First-principles data

Within PBEsol, GaInPAs [R3m, no. 160] is found to have an elastic Debye temperature θ<sub>D</sub> of 309.7 K.
In the lab, unstrained LiTiS2 (P-3m1) shows a volume of 16.03 Å³/atom (diffraction). 1T-LiTiS2 [P-3m1] (+0.8% biaxial strain in the (11-20) plane) was studied in PBE, where its average volume per atom equals 16.2 Å^3/atom.